Formula & Space group & Case & expt. & Functional & Remark & Result \\
\hline
antimony (Sb) & #221 & - & - & SCAN & doubtful & density of states N(E) averaged over approximately E_F ± 0.2 eV 0.471 states/eV per atom \\
iron phosphorus trisulfide (FePS3) & #12 & +2.25% (001) biaxial strain & unstrained FePS3 (monoclinic layered, C2/m): ordered moment = 4.52 μB (single crystal, for Fe, 2 K, single-crystal neutron diffraction) & HSEsol & - & maximum atom-resolved spin moment 3.582 Bohr magnetons \\
Hf3Ti5Si8 & Pmm2 & at 20 GPa & - & DFT (LDA) & - & density of states N(E) averaged over approximately E_F ± 0.4 eV 0.453 states/eV per atom \\
GaIn3TeSe3 & #8 & -1% uniaxial strain parallel to [001] & - & PBE+D3(BJ) & - & effective mass of electrons 0.08 mₑ \\
Mo6Co7 & R-3m & +1.6% biaxial strain in the (0001) plane, other dimensions held & - & DFT-PBEsol & doubtful & energy relative to the unstrained structure 12.41 meV/atom \\
NiAl2 & #164 & - & - & DFT (LDA) & - & average volume per atom 13.2 Å^3/atom \\
SnRu2SrO6 & #123 & under 8 GPa pressure & - & DFT-PBEsol & - & density of states N(E) averaged over approximately E_F ± 0.2 eV 0.908 states/eV per atom \\
lead monoxide (PbO) & - & two-dimensional structure & - & DFT-PBEsol & - & average distance from each atom to its closest neighbor 2.318 angstrom; thickness t measured between outermost atomic centres 2.397 angstrom; lattice parameter a 3.970 angstrom; average Pb-site bond length (4 nearest neighbors) 2.318 angstrom \\
KCsGe2Br6 & #6 & -1% uniaxial strain parallel to [100] & - & DFT-PBEsol & - & effective mass of electrons 0.52 mₑ \\
L10 NiFe & P4/mmm & +0.5% uniaxial strain along [100] & unstrained NiFe (P4/mmm): volume = 11.49 Å³/atom (diffraction) & EAM (force field) & - & average volume per atom 10.3 Å^3/atom \\
AlPtTa6 & #200 & constrained to the Mo6PtAl lattice & - & DFT-PBEsol & - & average distance from each atom to its closest neighbor 2.541 angstrom; average Ta-site bond length (14 nearest neighbors) 2.872 angstrom \\
CdCa3Rb4Cl12 & #229 & +0.75% uniaxial strain parallel to [001] & - & DFT (LDA) & doubtful & directional harmonic mean hole mass ⟨1/m_h*⟩⁻¹ 1.491 mₑ \\
2H-copper gallium oxide & #194 & - & CuGaO2 (phase not stated): optical gap = 3.6 eV (direct absorption edge, at F and L points) & DFT-HSE06 & - & computed band gap 2.43 eV \\
Co2Mn2SiGe & #26 & - & - & DFT-PBE & - & average volume per atom 12.5 Å^3/atom \\
V2Mo2S7Te & #156 & - & - & PBE+D3(BJ) & - & lattice parameter a 3.189 angstrom; lattice constant c 23.96 angstrom; ρ_calc 5.080 g/cm³; average distance from each atom to its closest neighbor 2.400 angstrom; minimum first-shell coordination distance d_min of Mo 2.377 angstrom; maximum first-shell bond length around molybdenum 2.408 angstrom \\
W2S3Se & #156 & - & - & r²SCAN+D3(BJ) & - & average volume per atom 18.6 Å^3/atom \\
AuGdAsSb & #129 & - & - & PBE+U & - & magnetic moment 0.00 μ_B/atom \\
SnHfPb2O6 & #160 & - & - & DFT-PBE & - & formation enthalpy -1.93 eV per atom \\
MoNbN2 & #164 & - & - & DFT-PBEsol & - & formation enthalpy -0.92 eV per atom \\
Al3B3N4P2 & #38 & - & - & PET-OMat-S (machine-learned potential) & doubtful: it includes the strain energy of another functional's geometry & formation enthalpy -0.50 eV per atom \\
Ti2Zr3Hf3O16 & #5 & -1% (010) biaxial strain & - & SevenNet-l3i5 (machine-learned potential) & - & average volume per atom 11.2 Å^3/atom \\
GePbCSn & #25 & - & - & DFT-PBE & - & formation enthalpy 0.79 eV per atom \\
Ga3NSe3 & #189 & under 3 GPa pressure & - & PBE+D3(BJ) & - & volumetric change -16.10 % \\
ruthenium metal (Ru) & #225 & - & Ru (P63/mmc): volume = 13.57 Å³/atom (diffraction) & AM05 & - & average volume per atom 13.3 Å^3/atom \\
Pb3C2Ge & #8 & - & - & DFT-PBEsol & - & density of states N(E) averaged over approximately E_F ± 0.4 eV 0.188 states/eV per atom \\
PdCoMn & #156 & - & - & MACE-MPA-0 (machine-learned potential) & - & second-order elastic constant C44 40.55 GPa; Hill-averaged Poisson ratio 0.326; longitudinal wave speed c_L in a polycrystal 4.621 km s⁻¹; polycrystalline transverse sound velocity 2.350 km s⁻¹; Debye temperature from elastic constants 328.9 K \\
TlLiNa2F6 & #225 & - & - & DFT-PBEsol & - & computed lowest direct band-gap energy E_dir 3.384 eV \\
ZrSnTe4 & - & sheet & - & PW91 & - & density of states N(E) averaged over approximately E_F ± 0.2 eV 0.323 states/eV per atom \\
AlTa & #123 & -1% uniaxial strain parallel to [001] & - & DFT-PBEsol & - & density of states N(E) averaged over approximately E_F ± 0.2 eV 0.379 states/eV per atom; energy relative to the unstrained structure 1.012 meV/atom; axial stress under uniaxial loading (tensile positive) -1.755 GPa \\
Mn3MgLi2O8 & #166 & -2.4% uniaxial strain parallel to [0001] & - & DFT-PBEsol & - & average volume per atom 9.6 Å^3/atom \\
Cd6As3P & #166 & - & - & MACE-MPA-0 (machine-learned potential) & without LO-TO splitting & maximum zone-center phonon frequency (no LO-TO splitting) 226 cm⁻¹ \\
Ba2SbVO6 & I4/mmm & - & - & PBE+U & - & maximum atom-resolved spin moment 1.880 Bohr magnetons \\